Simulation summary

* K1 S4 Sc1 Sn1 (Imma, no. 74): DFT-HSE06 computed band gap 1.17 eV
* Bi4 S1 Se1 Te4 (R3m, no. 160), +2% strain along [11-20], no Poisson relaxation: DFT-HSE06 computed band gap 0.47 eV
* Ca4Sn3O10 (I4/mmm): MS2 computed band gap 2.58 eV
* Cr3 S4 (R-3, no. 148), pressure: 8 GPa: DFT (LDA) computed band gap 0.00 eV
* CoNi3 (I4/mmm), on the lattice of PtNi3: DFT-HSE06 (remark: doubtful: the cell isn't fully relaxed) computed band gap 0.00 eV
* carbon diselenide (Pa-3, no. 205), pressure: 1.5 GPa: GLLB-SC computed band gap 3.19 eV
* Fr2ZnCdAs2 (P-6m2), +1.5% biaxial strain in the (0001) plane: HSEsol+SOC (remark: doubtful: so small a gap may close between the k-points) computed band gap 0.02 eV
* Bi3 La4 Te1 (P2/c, no. 13), ε_biax = -1% in the (100) plane: DFT-r2SCAN computed band gap 0.00 eV
* ordered CdS0.6Se0.4 (Immm, no. 71), sheared by +0.75% between the [001] and [100] axes: DFT-HSE06 computed band gap 0.63 eV
* C7H3F2As (P21/m): HSE06+D3(BJ) computed band gap 2.94 eV
* MnP-type nickel germanide, ε_biax = +2% in the (001) plane: LDA (VWN) computed band gap 0.00 eV
* IrCo5Ni (Cmmm), +3% biaxial strain in the (100) plane: DFT-PBEsol computed band gap 0.00 eV
* Ag6 O8 S1 Sn1 (I4_1/amd, no. 141), +2% biaxial strain in (110), no Poisson relaxation: DFT-HSE06 computed band gap 0.58 eV
* Sn2PtSe6 (C2/m), +2% biaxial strain in the (001) plane: rev-vdW-DF2 computed band gap 0.00 eV
* Cs2RbNbOF5 (I4mm): rVV10 (remark: doubtful: a missing or small moment may come from starting with too little spin, or none) computed band gap 0.00 eV
* Ag2Al3 (I4/mmm): DFT (LDA) computed band gap 0.00 eV
* CoSb2O6 (P-31m): LDA (VWN) computed band gap 0.00 eV [observed: CoSb2O6 (P42/mnm): optical gap = 1.82 eV (powder, UV-visible spectroscopy)]
* Ni5 Ta1 (P-62m, no. 189): DFT-r2SCAN computed band gap 0.00 eV
* B2 Ge1 Mg1 N4 (I-42m, no. 121): DFT-HSE06 computed band gap 4.51 eV
* Al3 As6 Ga4 In1 Sb2 (Cm, no. 8), +1.2% uniaxial strain parallel to [100]: DFT-r2SCAN computed band gap 0.61 eV
* AgRhSe2 (R-3m), on the lattice of NaRhSe2: DFT (LDA) computed band gap 0.00 eV
* Al2Ge2TeSe (P2/m), on the lattice of Al2Si2TeSe: r2SCAN0 computed band gap 2.23 eV
* Cd5 S1 Se5 Zn1 (P3m1, no. 156): PBE0-1/3 computed band gap 2.79 eV
* Pd2 Si2 Sr1 (P4/nmm, no. 129), sheared by +2.25% between the [001] and [110] axes: DFT-HSE06 computed band gap 0.00 eV